DFT results

Formula & Space group & Case & Functional & Remark & Result & experimental value \\
\hline
GaAlIn2O6 & No. 8 & - & MACE-MPA-0 (machine-learned potential) & - & shear modulus (Hill average) 40.38 GPa; Young's modulus (Hill average) 110.9 GPa; highest zone-centre vibration of the computed cell 723.1 cm⁻¹; Poisson's ratio (Hill average) 0.373; longitudinal speed of sound in a polycrystal 5.842 km/s; transverse speed of sound in a polycrystal 2.630 km/s & - \\
Ca3S2Se(11-20) surface & No. 187 & thickness t = 4.0 Å & r²SCAN & - & electron affinity 2.2 eV & - \\
AlGa2N3 & No. 36 & - & GGA-PBEsol & - & shear modulus (Hill average) 110.7 GPa; Young's modulus (Hill average) 278.7 GPa; energy of mixing from AlN and GaN in the P63mc structure 2.373 meV/atom; Poisson's ratio (Hill average) 0.259; Vickers hardness (empirical estimate) 16.71 GPa; longitudinal speed of sound in a polycrystal 8.082 km/s & - \\
manganese selenide (MnSe) & - & (001) slab, approximately 10 Å thick, with Fe on the outermost Mn sites & DFT-LDA & - & work function 4.8 eV & - \\
HfMoN2 & No. 187 & - & GGA-PBEsol & - & elastic constant C13 222.4 GPa; elastic constant C33 508.9 GPa; elastic constant C44 110.7 GPa; Poisson's ratio (Hill average) 0.317; longitudinal speed of sound in a polycrystal 6.405 km/s; transverse speed of sound in a polycrystal 3.319 km/s & - \\
fluorite CdF2 & Fm-3m & (111) surface, 12.7 Å film & HSE06@PBE & - & calculated band gap 5.1 eV & bulk CdF2 (Fm-3m): band gap = 7.8 eV (an indirect gap, at an unstated temperature) \\
GeSb2STe3 & R3m & sheet, 1 layer & r2SCAN+rVV10 & doubtful & ionization energy 4.6 eV & - \\
hafnium oxysulfide (HfOS) & No. 198 & sulfur-site phosphorus (PS), sublattice concentration 1/8 & GGA-PBEsol & - & lattice constant a 5.634 Å; mean distance from the doped site to its 11 nearest neighbours 2.908 Å; change in volume per atom 0.269 % & - \\